Compound & Space group & System & Method & Remark & Result & experimental value \\
\hline
Ag3 Cu3 Sn2 & Pm & +0.8% biaxial strain parallel to (001) & r²SCAN & - & maximum distance from Cu to its first-shell neighbors 3.383 angstrom; strain perpendicular to the (001) plane -1.283 % & - \\
In1 Se1 & R3m & +1.5% biaxial strain parallel to (0001) & CHGNet 0.3.0+D3(BJ) (machine-learned potential) & - & V/N 29.4 A^3/atom & - \\
Co1 Cu1 & C2/m & [001]–[010] shear strain: +2.25% & PBE & - & D(E) averaged from about 0.2 eV below to about 0.2 eV above E$_{F}$ 0.984 states/eV per atom; mean Fermi velocity ⟨v$_{F}$⟩ 2.609 10⁵ m/s; near-E$_{F}$ spin polarization -65.45 %; largest single-site spin moment (m$_{max}$) 1.596 μB; E$_{strained}$ − E$_{unstrained}$ 1.274 meV atom⁻¹; shear stress 1.550 GPa & - \\
As3 Ga2 In3 P2 & R3m & - & HSE06 & - & theoretical direct gap E$_{g}$,dir 0.664 eV & - \\
tsumoite (BiTe) & - & - & PBE+D3(BJ) & - & V/N 33.7 A^3/atom & volume 33.94 Å³/atom (diffraction) \\
Se2 Ta1 & - & freestanding sheet & r²SCAN+rVV10 & - & work function Φ 4.77 eV & - \\
Hf2 N5 Nb2 V1 & I4/mmm & - & PET-OMat-S (machine-learned potential) & - & B$_{0}$ 267 GPa & - \\
Al3 N7 Sc4 & Immm & -1.2% biaxial strain parallel to (001) & PBEsol & - & lattice parameter a 2.986 angstrom; cell parameter along the b axis 4.314 angstrom; cell length c 21.35 angstrom; theoretical density 4.333 g/cc; mean nearest-neighbor separation 2.095 angstrom; minimum first-shell distance around Al 2.019 angstrom & - \\
Ge1 Hf1 O7 Y2 & Cm & at 5 GPa & PBE & doubtful & hole effective mass m$_{h}$* harmonically averaged over directions 7.981 mₑ & - \\
In1 N4 Sc2 Y1 & P2/m & - & PET-MAD-S 1.6 (machine-learned potential) & - & formation enthalpy -1.57 eV/atom & - \\
C54 TiSi$_{2}$ & Fddd & +2% uniaxial strain parallel to [010] & LDA & - & V/N 13.8 A^3/atom & unstrained TiSi2 (Fddd): volume 14.14 Å³/atom (diffraction) \\
cubic perovskite PbSnO$_{3}$ & - & at 9 GPa & PBEsol & - & lowest zone-center optical phonon frequency (negative if imaginary) -106.8 cm^-1 & - \\
C1 Mo1 N1 Ti3 & Imm2 & -3% uniaxial strain parallel to [010] & PBE & - & V/N 12.8 A^3/atom & - \\
B4 Ga3 La1 O12 & R32 & - & SevenNet-l3i5 (machine-learned potential) & - & Hill shear modulus 53.41 GPa; modulus of elasticity (Hill average) 144.5 GPa; C$_{11}$ 295.9 GPa; C$_{12}$ 190.9 GPa; C$_{13}$ 94.93 GPa; C$_{33}$ 194.3 GPa & - \\
C5 Si3 Zr2 & R3m & - & PBEsol & - & theoretical bandgap energy 0.95 eV & - \\
Ge5 Si3 & P3m1 & - & PBE & doubtful: it includes the strain energy of another functional's geometry & formation enthalpy 0.05 eV/atom & - \\
Ag2 Ba3 & R$\bar{3}$ & +1% uniaxial strain parallel to [11$\bar{2}$0] & PBEsol & - & lattice parameter a 10.33 angstrom; cell length c 18.94 angstrom; theoretical density 5.330 g/cc; mean nearest-neighbor separation 3.228 angstrom; minimum first-shell distance around Ba 3.364 angstrom; maximum distance from Ba to its first-shell neighbors 4.049 angstrom & - \\
Al2 C3 N3 Nb8 & P$\bar{3}$m1 & - & PW91 & doubtful: it includes the strain energy of another functional's geometry & formation enthalpy -0.76 eV/atom & - \\
B2 Mn1 W2 & P4/mbm & - & r²SCAN & - & D(E) averaged from about 0.2 eV below to about 0.2 eV above E$_{F}$ 0.332 states/eV per atom; near-E$_{F}$ spin polarization -19.42 %; largest single-site spin moment (m$_{max}$) 2.469 μB & - \\
ε-FeSi & - & -1% biaxial strain parallel to (111) & PBE & - & E$_{strained}$ − E$_{unstrained}$ 3.489 meV atom⁻¹; direction-averaged in-plane stress σ$_{ip}$ (positive for tension) -4.986 GPa & - \\
CoMnTe2 & P-3m1 & - & PBEsol & - & theoretical density 8.338 g/cc; mean nearest-neighbor separation 2.621 angstrom; cell length c 5.556 angstrom; mean Co-site bond distance (CN = 8) 2.638 angstrom & - \\
Ba1 O6 Sr1 Ti2 & Amm2 & - & PBE & - & hole effective mass m$_{h}$* harmonically averaged over directions 1.293 mₑ & - \\
N2 Nb1 Ta1 & Pm & -1% uniaxial strain parallel to [100] & PET-OMat-S (machine-learned potential) & - & E$_{strained}$ − E$_{unstrained}$ 1.349 meV atom⁻¹; applied uniaxial stress (σ > 0 for tension) -3.771 GPa & - \\
SrCaHfSnO6 & F-43m & - & SevenNet-l3i5 (machine-learned potential) & - & formation enthalpy -2.73 eV/atom & - \\
Co1 Mn1 Sb4 & P2/m & +2% uniaxial strain parallel to [100] & MACE-MPA-0 (machine-learned potential) & - & V/N 21.3 A^3/atom & - \\
Ba2AlTaO6 & P4/mmm & - & AM05 & - & V/N 12.8 A^3/atom & - \\
Ge1 Te1 & - & freestanding sheet & r²SCAN+rVV10 & - & hole effective mass m$_{h}$* harmonically averaged over directions 0.062 mₑ & - \\
Ag1 Li1 O1 & F$\bar{4}$3m & - & PBE+D3(BJ) & - & formation enthalpy -0.69 eV/atom & - \\
Ba1 O6 Ru2 Sr1 & P4/mmm & -1% uniaxial strain parallel to [110] & PBE & - & net spin moment 0.38 μ_B/atom & - \\
8H-SiC & - & +1.5% biaxial strain parallel to (10$\bar{1}$0) & EDIP (force field) & - & V/N 10.6 A^3/atom & unstrained SiC (8-layer polytype, P63mc): volume 10.34 Å³/atom (diffraction) \\
SrAlGa & P-6m2 & - & BLYP & - & D(E) averaged from about 0.2 eV below to about 0.2 eV above E$_{F}$ 0.513 states/eV per atom; mean Fermi velocity ⟨v$_{F}$⟩ 4.581 10⁵ m/s & - \\
CaF2-type NiSi$_{2}$ & - & - & PBE & - & lattice parameter a 5.443 angstrom; theoretical density 4.730 g/cc; mean nearest-neighbor separation 2.357 angstrom; minimum first-shell distance around Si 2.357 angstrom; maximum distance from Si to its first-shell neighbors 2.357 angstrom & a = 5.395 Å (fluorite), density 4.83 g/cm³ (cubic, 298 K) \\